Computed values

LiF [Fm-3m] / PBEsol+D3(BJ) / V/N: 8.0 Å^3/atom [lab value: volume 8.17 Å³/atom (diffraction)]
chalcopyrite ZnSnAs$_{2}$ [I$\bar{4}$2d] / PET-OMAD-S (machine-learned potential) / V/N: 25.1 Å^3/atom [lab value: volume 25.04 Å³/atom (diffraction)]
cubic CsCdCl3 [Pm-3m] / DFT-PBEsol / V/N: 28.3 Å^3/atom [lab value: volume 28.12 Å³/atom (diffraction)]
orthorhombic OsB$_{2}$ [Pmmn], (010) biaxial strain, ε = -1.2% / MACE-MPA-0 (machine-learned potential) / V/N: 8.9 Å^3/atom [lab value: unstrained OsB2 (Pmmn): volume 9.14 Å³/atom (diffraction)]
hexagonal close-packed Lu, (0001) biaxial strain, ε = +1% / MACE-MPA-0 (machine-learned potential) / V/N: 29.4 Å^3/atom [lab value: unstrained Lu (P63/mmc): volume 29.50 Å³/atom (diffraction)]
HfSiC2 [P-4m2] / vdW-DF-cx / V/N: 13.1 Å^3/atom
Heusler ScNi$_{2}$Sn [Fm$\bar{3}$m] / DFT-r2SCAN / V/N: 15.0 Å^3/atom [lab value: volume 15.10 Å³/atom (diffraction)]
CaSe [P63/mmc] / DFT-r2SCAN / V/N: 32.0 Å^3/atom
cubic Cu$_{2}$O [Pn$\bar{3}$m], +1% strain applied along the [001] axis / PET-OMat-S (machine-learned potential) / V/N: 13.1 Å^3/atom [lab value: unstrained Cu2O (Pn-3m): volume 12.97 Å³/atom (diffraction)]
zinc-blende SiGe [F$\bar{4}$3m], (001) biaxial strain, ε = -1% / CHGNet 0.3.0 (machine-learned potential) / V/N: 22.0 Å^3/atom
tetragonal GaBAs$_{2}$ [P$\bar{4}$m2] / MS2 / V/N: 17.8 Å^3/atom
tetragonal CaRu$_{2}$As$_{2}$ [I4/mmm] / TPSS / V/N: 18.2 Å^3/atom